First-principles data

With GFN1-xTB (tight binding), we obtain for ordered AlAs<sub>0.5</sub>P<sub>0.5</sub> (space group P3m1, no. 156) (-1.5% biaxial strain in the (10-10) plane) (remark: without LO-TO splitting) a top zone-centre optical mode of 406 1/cm.
With AM05, we obtain for L12 Ni<sub>3</sub>Ge (at 6 GPa) (remark: without LO-TO splitting) a top zone-centre optical mode of 351 1/cm.
With DFT-PBEsol, we obtain for Cs2Pb2Br3I3 (space group Cmmm) (remark: without LO-TO splitting) a top zone-centre optical mode of 131 1/cm.
With DFT (r2SCAN), we obtain for Ga<sub>2</sub>Al<sub>2</sub>As<sub>3</sub>Sb (space group Pm, no. 6) (remark: without LO-TO splitting) a top zone-centre optical mode of 368 1/cm.
Calculations on cadmoselite (CdSe) (+1.5% uniaxial strain along [0001]) with PBE+D3 (remark: without LO-TO splitting) yield a top zone-centre optical mode of 182 1/cm.
Calculations on HfSSe (space group P3m1, no. 156) (-4.5% uniaxial strain along [0001]) with PBE+D3(BJ) (remark: without LO-TO splitting) yield a top zone-centre optical mode of 306 1/cm.
Calculations on SiGe2C (space group P-4m2) (+1.5% uniaxial strain along [100]) with GFN1-xTB (tight binding) (remark: without LO-TO splitting) yield a top zone-centre optical mode of 452 1/cm.
Calculations on zinc blende GaSb (space group F-43m, no. 216) (-1.6% uniaxial strain along [001]) with DFT-PBE (remark: without LO-TO splitting) yield a top zone-centre optical mode of 217 1/cm. Experiment gives unstrained GaSb (zinc blende, F-43m) a highest zone-centre phonon of 225.6 cm⁻¹ (Raman scattering).
Calculations on Cu7Zn (space group P2/m) with MACE-MPA-0 (machine-learned potential) (remark: without LO-TO splitting) yield a top zone-centre optical mode of 233 1/cm.
With DFT-PBEsol, we obtain for ordered Na<sub>0.75</sub>Li<sub>0.25</sub>Cl (space group P-43m, no. 215) (remark: without LO-TO splitting) a top zone-centre optical mode of 315 1/cm.
Calculations on RuIrCuAl (space group P4mm, no. 99) with SevenNet-l3i5 (machine-learned potential) (remark: without LO-TO splitting) yield a top zone-centre optical mode of 331 1/cm.
With PET-OMAD-S (machine-learned potential), we obtain for rutile HfO<sub>2</sub> (remark: without LO-TO splitting) a top zone-centre optical mode of 773 1/cm. Measurements on HfO2 (P21/c) find a highest zone-centre phonon of 773 cm⁻¹ (Raman scattering).
With DFT-PBEsol, we obtain for L10 PdZn (space group P4/mmm) (+2% uniaxial strain along [100]) (remark: without LO-TO splitting) a top zone-centre optical mode of 211 1/cm.
Calculations on AgIn (space group C2/m, no. 12) (+3% biaxial strain in the (001) plane, other dimensions held) with DFT-PBEsol (remark: without LO-TO splitting) yield a top zone-centre optical mode of 144 1/cm.
With PET-OMat-S (machine-learned potential), we obtain for Zr<sub>4</sub>AlN<sub>3</sub> (space group P6<sub>3</sub>/mmc, no. 194) (remark: without LO-TO splitting) a top zone-centre optical mode of 513 1/cm.
With Tersoff (force field), we obtain for Ge<sub>2</sub>Si (space group I-4m2, no. 119) (+1% biaxial strain in the (001) plane) (remark: without LO-TO splitting) a top zone-centre optical mode of 438 1/cm.
Calculations on TiWO<sub>5</sub> (space group Pmn2<sub>1</sub>, no. 31) with CHGNet 0.3.0 (machine-learned potential) (remark: without LO-TO splitting) yield a top zone-centre optical mode of 879 1/cm.
Calculations on CoTe (space group P6<sub>3</sub>/mmc, no. 194) with PET-OMat-S (machine-learned potential) (remark: without LO-TO splitting) yield a top zone-centre optical mode of 216 1/cm.
Calculations on InAs (space group Pa-3, no. 205) with revPBE (remark: without LO-TO splitting) yield a top zone-centre optical mode of 201 1/cm. In experiments on InAs (zinc blende, F-43m), the highest zone-centre phonon is 217.3 cm⁻¹ (300 K, Raman).
Calculations on Mg<sub>2</sub>Cd<sub>2</sub>Se<sub>3</sub>Te (space group P3m1, no. 156) (+3.6% biaxial strain in the (0001) plane, other dimensions held) with DFT-PBE (remark: without LO-TO splitting) yield a top zone-centre optical mode of 274 1/cm.
Calculations on Ga<sub>3</sub>Al<sub>2</sub>N<sub>2</sub>Sb<sub>3</sub> (space group Imm2, no. 44) with PBE+D3 (remark: without LO-TO splitting) yield a top zone-centre optical mode of 681 1/cm.
With SevenNet-0 (machine-learned potential), we obtain for Nb<sub>2</sub>OC (space group Imm2, no. 44) (remark: without LO-TO splitting) a top zone-centre optical mode of 596 1/cm.
Calculations on BaSr<sub>2</sub>Ta<sub>3</sub>O<sub>9</sub> (space group Cmmm, no. 65) with MACE-MPA-0 (machine-learned potential) (remark: without LO-TO splitting) yield a top zone-centre optical mode of 593 1/cm.
With DFT (LDA), we obtain for a 2D slab of BiSbTe<sub>3</sub> (+3% biaxial strain in its plane) (remark: without LO-TO splitting) a top zone-centre optical mode of 160 1/cm.